DFT results

When spinel ZnGa2O4 (space group Fd-3m) is calculated with PBEsol, the volume is 10 Å³/atom.

When AlGa3InP5 (space group No. 160) ((0001) plane strained biaxially by +1.5%) is calculated with PET-OMat-S (machine-learned potential), the volume is 22 Å³/atom.

When Sr2TiSnO6 (space group I4/m) (+0.8% uniaxial strain along [001]) is calculated with CHGNet 0.3.0+D3(BJ) (machine-learned potential), the volume is 13 Å³/atom.

We ran r²SCAN on orthorhombic tridymite (SiO2) (space group C2221) (+0.8% uniaxial strain along [100]) and found that its volume is 15 Å³/atom. When unstrained SiO2 (C2221) is measured, the volume is 15.08 Å³/atom (diffraction).

We ran PBE on GaP and found that its volume is 21 Å³/atom. In the lab, GaP (F-43m) shows a volume of 20.24 Å³/atom (diffraction).

When YNaGe2O6 (space group No. 123) (at p = 4 GPa) is calculated with PBEsol, the volume is 10 Å³/atom.

We ran PBE on LiNbO3-type TiMgO3 and found that its volume is 10 Å³/atom. Experimentally, TiMgO3 (R-3) has a volume of 10.25 Å³/atom (diffraction).

We ran PBE on AlGa2LuO6 (space group No. 146) and found that its volume is 10 Å³/atom.

We ran LDA on MoTaNbC3 (space group I4mm) and found that its volume is 10 Å³/atom.

We ran PBEsol on WO2 (space group P21/c) and found that its volume is 10 Å³/atom. In the lab, it shows a volume of 11.09 Å³/atom (diffraction).

When TiHfSr2O6 (space group No. 87) is calculated with SevenNet-l3i5 (machine-learned potential), the volume is 13 Å³/atom.

When B1 LaS is calculated with MS2, the volume is 25 Å³/atom. Experiment gives it a volume of 25.08 Å³/atom (diffraction).

We ran PET-MAD-S 1.6 (machine-learned potential) on Ba4Nb2O9 (space group P63/m) (+2.4% biaxial strain in the (0001) plane) and found that its volume is 18 Å³/atom.

We ran MACE-MPA-0 (machine-learned potential) on Hg3P2 (space group Pn-3m) and found that its volume is 26 Å³/atom.

We ran PBE on ScAgTi2O6 (space group I-42m) and found that its volume is 11 Å³/atom.

When AlInO3 (space group No. 155) ((0001) plane strained biaxially by +1%) is calculated with MACE-MPA-0 (machine-learned potential), the volume is 11 Å³/atom.